Simulation summary

GeSiO4 in P63, -1.5% uniaxial strain parallel to [0001]; rigid-ion Morse (force field) (remark: doubtful); V/N: 19 Å³/atom
TlI-type tin monosulfide; rev-vdW-DF2; V/N: 24 Å³/atom; vs lab value: SnS (Pnma): volume = 24.19 Å³/atom (diffraction)
WTiO4 in I-4m2; r2SCAN meta-GGA; N(E) within ~0.2 eV of E_F: 0.306 states/eV per atom
NbBiK2O6 in P4/mmm, pressurized to 10 GPa; revPBE (remark: doubtful); N(E) within ~0.2 eV of E_F: 0.204 states/eV per atom
CuAu-ordered InGaSb2, pressurized to 1.5 GPa; HSE06 hybrid DFT; calculated band-gap energy: 0.5 eV; vs lab value: Ga0.5In0.5Sb (alloy, F-43m) at ambient pressure: band gap = 0.34 eV
B2 ruthenium aluminide, (001)-plane biaxial strain: +1.2%; r2SCAN meta-GGA; V/N: 13 Å³/atom; vs lab value: unstrained RuAl (Pm-3m): volume = 13.39 Å³/atom (diffraction)
ZrIn2PbO6 in R32; MACE-MPA-0 (machine-learned potential); ΔE_f: -1.9 eV atom⁻¹
rocksalt calcium sulfide in Fm-3m, pressurized to 1.5 GPa; r2SCAN meta-GGA; V/N: 23 Å³/atom; vs lab value: CaS (Fm-3m) at ambient pressure: volume = 23.03 Å³/atom (diffraction)
SnHgAu2Se4 in I-42m; MACE-MPA-0 (machine-learned potential); V/N: 29 Å³/atom
PtCo2NiSi4 in Pm; DFT (PBEsol); ΔE_f: -0.7 eV atom⁻¹
VTiSe2Te2, isolated sheet, strained -2% along both in-plane axes; PET-OMat-S (machine-learned potential); elastic strain energy: 5.899 meV/atom; mean in-plane 2D stress (positive = tensile): -1.333 N/m
hcp Sn in P63/mmc; DFT (PBEsol); lowest ω_opt(Γ) (< 0 if imaginary): 28.59 cm-1
Zn2CdMgO4 in Cm; MACE-MPA-0 (machine-learned potential); ΔE_f: -1.7 eV atom⁻¹
fcc iron in Fm-3m; DFT (PBE) (remark: not the ground state); single-crystal elastic constant C12: 151.5 GPa; largest on-site spin moment: 1.005 μB; vs lab value: C12 = 122 GPa (fcc, 1428 K), ordered moment = 0.7 μB (fcc, for Fe, metastable fcc phase)
TiZrN2 in P4/mmm, pressurized to 3 GPa; PET-OMAD-S (machine-learned potential); V/N: 11 Å³/atom
Pt10GaAlP2 in Pmmm, -1.5% uniaxial strain along [100]; DFT (PBEsol); unit-cell edge length a: 3.839 Å; unit-cell parameter b: 6.843 Å; c: 7.875 Å; ρ_calc: 16.93 g cm⁻³; average nearest-neighbor distance: 2.507 Å; shortest P–neighbor distance in the first coordination shell: 2.399 Å
K3NaS2 in Fd-3m; DFT (PBE); calculated direct band gap: 1.945 eV
zincblende zinc sulfide in F-43m, (001)-plane biaxial strain: -2.4%; Stillinger-Weber (force field); elastic strain energy: 7.793 meV/atom; average in-plane stress (σ_xx + σ_yy)/2 (tensile > 0): -2.985 GPa
VPtTe4 in P2/m; LAK; calculated band-gap energy: 0.0 eV
CsCl-type ZrCu, -0.5% uniaxial strain parallel to [110]; r2SCAN meta-GGA; V/N: 17 Å³/atom
hexagonal GST-147 in P-3m1, (0001)-plane biaxial strain: -2.4%; rVV10; lowest ω_opt(Γ) (< 0 if imaginary): 16.24 cm-1
TiPBr in P-6m2, (0001)-plane biaxial strain: +1.5%; r²SCAN+rVV10; V/N: 24 Å³/atom
MnNiP2S6 in C2; rev-vdW-DF2; V/N: 19 Å³/atom
TaVSe4 in P-6m2, AFM, alternating (0001) planes; vdW-DF-cx; N(E) within ~0.4 eV of E_F: 0.562 states/eV per atom; largest on-site spin moment: 0.889 μB